Calculated properties

OFR2 run on alpha-Mg3Bi2 in P-3m1 finished: enthalpy of formation = -0.26 eV per atom [measured: formation enthalpy -36.5 kcal/mol]
PBEsol run on EuVO4 in I41/amd finished: enthalpy of formation = -2.81 eV per atom
revPBE run on orthorhombic Cs2SO4 finished: enthalpy of formation = -1.73 eV per atom [measured: formation enthalpy -1443 kJ/mol, or -2.137 eV/atom (orthorhombic)]
RPBE run on Re2Al intermetallic in I4/mmm finished: enthalpy of formation = -0.24 eV per atom
PBE0 run on KInTe2O6 in Pnma finished: enthalpy of formation = -1.35 eV per atom
PBEsol run on MgFe2O4 in Imma finished: enthalpy of formation = -1.73 eV per atom [measured: MgFe2O4 (magnesioferrite, Fd-3m): formation enthalpy -1427 kJ/mol (298.15 K)]
r2SCAN, corrected for spin-orbit coupling run on CeTe3 in Cmcm finished: enthalpy of formation = -1.17 eV per atom
revPBE+D3 run on RhGe in Pnma finished: enthalpy of formation = -0.62 eV per atom [measured: formation enthalpy -113.8 kJ/mol (direct synthesis calorimetry)]
PBE run on PbCl2-type ThS2 in Pnma finished: enthalpy of formation = -2.00 eV per atom [measured: formation enthalpy -626.3 kJ/mol (298 K)]
BEEF-vdW, with its ensemble's spread run on C15 Pt2Tm finished: enthalpy of formation = -1.07 eV per atom
rev-vdW-DF2 run on MoI2 (molybdenum iodide) in Cmce finished: enthalpy of formation = -0.35 eV per atom [measured: formation enthalpy -105 kJ/mol]
PBEsol run on sanbornite (BaSi2O5) finished: enthalpy of formation = -2.99 eV per atom [measured: formation enthalpy -2553 kJ/mol (298 K, calorimetry)]
HSE06 run on C16 NiZr2 in I4/mcm finished: enthalpy of formation = -0.27 eV per atom [measured: formation enthalpy -112 kJ/mol (powder, calorimetry)]
HSE06+D3 run on farringtonite Mg3(PO4)2 in P21/c finished: enthalpy of formation = -2.79 eV per atom [measured: formation enthalpy -3.014 eV/atom (powder, 298 K, tabulated thermochemical value)]
B3LYP run on tetragonal Zn3P2 finished: enthalpy of formation = -0.33 eV per atom [measured: formation enthalpy -165.3 kJ/mol (298 K)]
AM05 run on sulvanite NbCu3Se4 finished: enthalpy of formation = -0.50 eV per atom
vdW-DF3-opt2 run on Tl6SI4 in P4/mnc finished: enthalpy of formation = -0.57 eV per atom [measured: formation enthalpy -595 kJ/mol (at 298 K, by electromotive force measurements)]
HSEsol run on RhSn2 in I4/mcm finished: enthalpy of formation = -0.56 eV per atom
RPBE run on A15 Nb3Sn in Pm-3n finished: enthalpy of formation = -0.15 eV per atom [measured: NbSn0.3333 (alloy, Pm-3n): formation enthalpy -21.59 kJ/mol, or -0.1678 eV/atom (298 K, Knudsen effusion mass spectrometry at high temperature)]
BEEF-vdW run on L12 Pt3Er finished: enthalpy of formation = -1.06 eV per atom [measured: formation enthalpy -374.4 kJ/mol, or -0.9701 eV/atom (powder, direct synthesis calorimetry)]
optB86b-vdW run on alpha-Bi2O3 in P21/c finished: enthalpy of formation = -1.33 eV per atom [measured: formation enthalpy -573.9 kJ/mol]
r2SCAN run on AlCl3 (aluminum chloride) in C2/m finished: enthalpy of formation = -1.78 eV per atom [measured: formation enthalpy -166.2 kcal/mol (298 K)]
HSEsol run on RhPb intermetallic in P6/mmm finished: enthalpy of formation = -0.30 eV per atom [measured: formation enthalpy -33 kJ/mol (high-temperature direct synthesis calorimetry)]
PBE+D3 run on rock-salt SnTe in Fm-3m finished: enthalpy of formation = -0.29 eV per atom [measured: formation enthalpy -59.4 kJ/mol]